Crystal & Space group & System & Theory & Remark & Result & lab value \\
\hline
Au3SnBi3 & - & (10-11) film, about 14 Å thick (on the ordered crystal's own axes), with Pb for the outermost Bi & GGA-PBEsol & - & work function 3.76 eV & - \\
tetradymite (Bi$_{2}$Te$_{2}$S) & #166 & - & rVV10 & - & calculated gap between filled and empty levels 0.169 eV & - \\
V5Ir & Cmmm & - & r²SCAN & - & density of states within about 0.2 eV of the Fermi level 0.732 states/eV per atom & - \\
HfZr$_{2}$Zn$_{3}$ & #123 & (101) slab, film thickness 12.4 Å & HSE & doubtful: it includes the strain energy of another functional's geometry & surface energy 2.01 J/m² & - \\
VNiGa & #107 & neutral antisite Ni on the vanadium sublattice, 27-atom cell, μ$_{i}$ = μ$_{i}$(pure element) & BEEF-vdW & doubtful: it includes the strain energy of another functional's geometry & formation energy 0.28 eV & - \\
NbAlC & P4/nmm & - & HLE17 & - & density of states within about 0.2 eV of the Fermi level 0.485 states/eV per atom & - \\
yttrium disulfide (YS$_{2}$) & #14 & (001) slab, film thickness 3.9 Å & PET-MAD-S 1.6 (machine-learned potential) & - & surface energy 0.46 J/m² & - \\
Ti$_{2}$Ni$_{3}$Si$_{4}$ & #64 & (110) slab, film thickness 9.4 Å & GGA-PBEsol & - & surface energy 2.09 J/m² & - \\
IrCo2NiGa4 & R-3m & (10-10) surface, 3.6 Å film & r²SCAN+rVV10 & - & net magnetic moment 0.48 μB per atom & - \\
Hf$_{2}$PtSe$_{4}$Te$_{2}$ & #8 & sheet, 2L & DFT-LDA & doubtful & ionization potential 4.89 eV & - \\
Ti$_{2}$NiP & #11 & (001) slab, film thickness 12.9 Å & r²SCAN & - & work function 2.92 eV & - \\
Zr6NO & R-3 & As substituting for N, 1 in 4 & HSE & - & density of states within about 0.4 eV of the Fermi level 0.402 states/eV per atom & - \\
K$_{2}$NaNbSe$_{4}$ & #121 & - & GGA-PBEsol & - & formation energy -1.01 eV per atom & - \\
scheelite-type CaMoO4 & I41/a & As substituting for O, 1 in 16 & MS0 & doubtful & calculated widest gap near the Fermi level 1.156 eV & undoped CaMoO4 (I41/a): band gap 4.76 eV (single crystal, optical absorption edge) \\
Al$_{9}$NiPt$_{5}$ & #146 & - & MACE-MPA-0 (machine-learned potential) & - & bulk modulus 158 GPa & - \\
SrMg$_{5}$P$_{4}$ & #164 & (11-20) slab, film thickness 8.4 Å & HSE & - & ionization potential 4.70 eV & - \\